Calculated properties

When the (10-10) surface of Sc3Pt2Ag3 in P-62m (d_slab = 18.8 Å) is calculated with HSEsol, the calculated band gap is 0.00 eV.
In experiments on undoped Bi2OS2 (tetragonal layered, CeOBiS2 type, P4/nmm), the band gap is 0.99 eV (powder, diffuse reflectance). We ran HSE06+D3(BJ) on Sb substituting for S (4-fold site) in Bi2OS2 in Cmme (1 in 12) (remark: doubtful: a missing or small moment may come from starting with too little spin, or none) and found that its calculated widest gap near the Fermi level is 0.416 eV, its calculated gap between filled and empty levels is 0.000 eV, its net spin moment of the cell is 0.000 μB and its largest spin moment on one atom is 0.000 μB.
When Ti6MoWFe4 in I4/mmm is calculated with r²SCAN, the formation energy is -0.11 eV/atom.
We ran GGA-PBEsol on Cs2Mg2Zn6As3P3 in C2 and found that its mean electron effective mass is 0.21 m_e.